First-principles data

compound	symmetry	case	method	remark	result	expt.
NTi2	R-3m	-	DFT-PBE	-	volume 12.6 Å³/atom	NTi2 (I41/amd): volume 12.58 Å³/atom (diffraction)
Li2CoCl4	Cmmm	+1.6% uniaxial strain along [100], other dimensions held	DFT-PBEsol	-	largest spin moment on one atom 2.476 μB; energy relative to the unstrained cell 0.430 meV/atom; uniaxial stress, positive in tension 0.630 GPa	unstrained Li2CoCl4 (Cmmm): ordered moment 2.1 μB (for Co, 1.5 K, zero-field neutron powder diffraction)
GeSb2Se2Te2	-	sheet, +1.5% uniaxial strain along a shortest lattice vector	hybrid DFT (HSE06)	doubtful: the step to a band edge, which was taken from another method's bands, may not hold here	calculated band gap 0.81 eV	-
MgNiZn	Imma	-2.25% uniaxial strain along [100]	DFT-PBEsol	-	longest distance from Zn to its first shell of neighbours 2.444 Å; mean transverse strain 0.589 %	-
NaCl-type LaS	-	-	optB88-vdW	-	elastic constant C44 22.42 GPa; Poisson's ratio (Hill average) 0.289; longitudinal speed of sound in a polycrystal 4.978 km/s; transverse speed of sound in a polycrystal 2.710 km/s; elastic Debye temperature 304.8 K	Debye temperature 276 K (calorimetric, low-temperature specific heat)
CuI	P3m1	+2% biaxial strain in the (0001) plane	GLLB-SC	-	calculated smallest direct gap 3.216 eV	unstrained CuI (F-43m): band gap 2.95 eV
Hf2S3Se3Zr	P3m1	+0.75% biaxial strain in the (0001) plane	rev-vdW-DF2	-	volume 23.8 Å³/atom	-
Bi3Sb5	R3m	-	MACE-MPA-0+D3(BJ) (machine-learned potential)	-	lowest optical phonon at the zone centre (negative if imaginary) 29.06 cm⁻¹	-